Simulation summary

| Compound | Space group | System | Method | Remark | Result | experiment |
|---|---|---|---|---|---|---|
| Cu2V2Se3S3 | Pm | -0.75% uniaxial strain along [001] | r²SCAN+D3(BJ) | - | calculated energy gap 0.0 eV | - |
| tetragonal BaFe2O5Y | P4/mmm, No. 123 | - | r²SCAN | not the ground state | lattice constant a 3.928 Å; cell parameter along the c axis 7.434 Å; theoretical density 6.051 g/cm3; mean nearest-neighbour distance 2.125 Å | a = 3.925, c = 7.568 Å (diffraction) |
| V4Pd | Fmmm | - | MEAM (force field) | - | mean atomic volume 14 Å^3/atom | - |
| ScPd2 | Fd-3m | - | PBEsol | - | lowest ω_opt(Γ) (< 0 if imaginary) -67.45 cm^-1 | - |
| cubic BaO6RuSrTi | F-43m, No. 216 | uniaxial [111] strain of +1.5% | r²SCAN+D3(BJ) | - | mean atomic volume 12 Å^3/atom | - |
| Y2ScInN | P4/mmm | - | PET-OMat-S (machine-learned potential) | - | isotropic shear modulus μ (Hill approximation) 67.83 GPa; aggregate Young's modulus Y (VRH) 162.8 GPa; elastic stiffness constant C11 183.2 GPa; elastic stiffness constant C12 38.47 GPa; elastic stiffness constant C13 49.95 GPa; elastic stiffness constant C33 171.2 GPa | - |
| Pr2O2S | P-3m1 | - | LDA | - | mean density of states in a window of roughly ±0.2 eV centred on EF 3.802 states/eV per atom; electron spin polarization in an energy window around EF 100 %; maximum local spin moment 1.911 Bohr magnetons | - |
| tetragonal CoFO | P41212, No. 92 | up-up-down-down magnetic structure | HSE06 | doubtful | calculated minimum direct band gap 1.903 eV | - |
| tetragonal FeGePb | P42/mcm, No. 132 | - | r²SCAN | - | mean atomic volume 19 Å^3/atom | - |
| ZrAu2Al | Fm-3m | - | PET-OMAD-S (machine-learned potential) | - | ΔEf -0.6 eV atom⁻¹ | - |
| monoclinic Ag10AlCd | C2/m, No. 12 | biaxial ε∥ = -1.5%, (010) plane | r²SCAN | - | mean density of states in a window of roughly ±0.4 eV centred on EF 0.264 states/eV per atom; E_strain 3.571 meV/atom; mean biaxial stress (tension positive) -2.320 GPa | - |
| triclinic C6H10Cl4N4Ni | P-1, No. 2 | lattice parameters set to C6H10Cl4N4Pt values | rVV10 | - | calculated minimum direct band gap 0.850 eV | - |